DFT results

r²SCAN run on B1 NaBr finished: formation energy = -1.9 eV/atom [measured: formation enthalpy = -359.8 kJ/mol (B1, 298 K)]
LAK run on NaMgAs (space group P4/nmm) finished: volume = 23 Å³/atom [measured: volume = 23.18 Å³/atom (diffraction)]
HSE06 run on ScInN2 (space group P4/mmm) finished: theoretical smallest direct gap = 1.570 eV
PBEsol run on SiSn (space group Pmma), -1.2% equibiaxial strain in (100) finished: lattice constant a = 4.200 Å, lattice constant b = 4.194 Å, lattice constant c = 5.945 Å, density = 4.656 g/cm³, mean distance to the nearest neighbour = 2.497 Å, shortest distance from Si to its first shell of neighbours = 2.426 Å
r²SCAN run on AgIn (space group R-3m) (remark: doubtful: it includes the strain energy of another functional's geometry) finished: formation energy = 0.0 eV/atom
SevenNet-l3i5 (machine-learned potential) run on In2GaAlO6 (space group Cm) finished: bulk modulus = 107 GPa
LDA run on ZnPbPAs (space group P3m1) finished: bulk modulus = 62 GPa
PBEsol run on Nb2TiVO8 (space group Cm), -1.5% strain applied along the [010] axis finished: longest distance from V to its first shell of neighbours = 2.192 Å, mean transverse strain = 0.591 %